compound & space group & system & theory & ΔE$_f$ [eV per atom] & experiment \\
\hline
Al1 N1 O1 Zn1 & Pmc2$_1$ & - & r2SCANh & -1.72 & - \\
Fe1 O8 Ta1 Ti2 & Cmmm & - & r2SCAN+U & -2.93 & - \\
N6 Sr1 & Fddd & - & PBE0 & -0.09 & formation enthalpy 7.193 kJ/mol (thermochemical measurement) \\
Ba2 Fe2 Ge1 O7 & P2$_1$ & - & r2SCAN+U & -2.35 & - \\
C2 Ca1 & Cmcm & - & r2SCAN & -0.08 & C2 Ca1 (C11, I4/mmm): formation enthalpy -59.8 kJ/mol (298 K) \\
LaIr2Si2 & I4/mmm & - & r2SCAN & -1.12 & - \\
F1 Mg3 N3 Ta1 & Pm-3m & - & r2SCAN & -1.62 & - \\
Ga1 Hf5 N8 & F-43m & - & PBEsol & -1.36 & - \\
As1 Se1 & I4/mmm & - & rev-vdW-DF2 & 0.01 & As1 Se1 (monoclinic, P21/c): formation enthalpy -0.2 eV/atom (298.15 K) \\
C4 Ge1 Si3 & I-42m & - & r2SCAN & -0.13 & - \\
Ag1 Ba1 Lu1 Te3 & Cmcm & - & r2SCAN & -1.42 & - \\
Ra2HfO4 & I4/mmm & - & HSE06 & -3.09 & - \\
O4 S1 Th3 & R-3m & - & r2SCAN+rVV10 & -3.64 & - \\
Cu3Ta7O19 & P63/m & - & r2SCANh & -2.69 & - \\
Se2 Sn1 & R-3m & - & r2SCAN+rVV10 & -0.44 & Se2 Sn1 (P-3m1): formation enthalpy -124.7 kJ/mol (298 K) \\
Bi2 Fe1 Ga1 O6 & P1 & - & r2SCAN+U & -1.64 & - \\
Mn1 O4 Ti2 & Fd-3m & - & r2SCAN & -2.82 & - \\
La4 Sb3 & I4/mmm & - & PBEsol & -1.11 & La4 Sb3 (I-43d): formation enthalpy -832.1 kJ/mol (300 K, direct-reaction isoperibol calorimetry) \\
Be8 Co1 Ga1 & R-3m & - & r2SCAN & -0.01 & - \\
LiSi2As3 & Cmc21 & - & r2SCAN & -0.27 & - \\
Nb4 Pb1 Zr2 & I4/mmm & - & r2SCAN & -0.05 & - \\
Ti20Ge9Sb3 & Pm & - & r2SCAN & -0.68 & - \\
Pd5 Te2 Tl1 & I4/mmm & - & r2SCAN+rVV10 & -0.21 & - \\
B4 Hf2 O24 Rb7 Re3 & P-1 & no spin & r2SCAN & -2.44 & - \\
O4 Tl2 V1 & P2$_1$/m & - & r2SCAN+U & -1.69 & - \\
Ni1 O6 Ta1 V1 & C2/m & - & r2SCAN & -2.44 & - \\
As1 I1 Zn2 & Pna2$_1$ & - & r2SCAN & -0.41 & - \\
Cd2 Ge1 P4 Sn1 & I-4 & - & r2SCANh & -0.18 & - \\
Li1 S2 V1 & R-3m & - & r2SCAN+rVV10 & -1.37 & - \\
Sr3PbS4 & Pm-3m & - & r2SCAN+rVV10 & -2.04 & - \\
Cs4 Ga2 Hg1 Si1 Te8 & Cc & - & r2SCAN & -0.79 & - \\
Mg2 Sc6 Zn1 & I4/mmm & - & LDA & -0.08 & - \\